Simulation summary

zincblende titanium carbide(110) surface, 8.3-Å-thick slab by HSE06 (remark: doubtful: the step to a band edge, which was taken from another method's bands, may not hold here) -> calculated direct band gap 0.909 eV
GaAlO3 in R-3 by HSE06@PBE -> calculated direct band gap 5.955 eV; vs measured: GaAlO3 (alloy, R-3c): band gap 6.45 eV (film, XPS energy-loss onset)
Ge<sub>2</sub>SiN<sub>4</sub>(010) surface in P2<sub>1</sub>/m, 4.6-Å-thick slab by HSE06@PBE -> calculated direct band gap 1.661 eV
t-zirconia(101) surface, 11.8-Å-thick slab by HSE06 -> calculated direct band gap 5.411 eV; vs measured: ZrO2 (tetragonal, P42/nmc): smallest direct gap 5.87 eV (film, nanostructure, 5 nm layers in Al2O3 nanolaminate, Al2O3 absorption subtracted, optical transmission and reflection)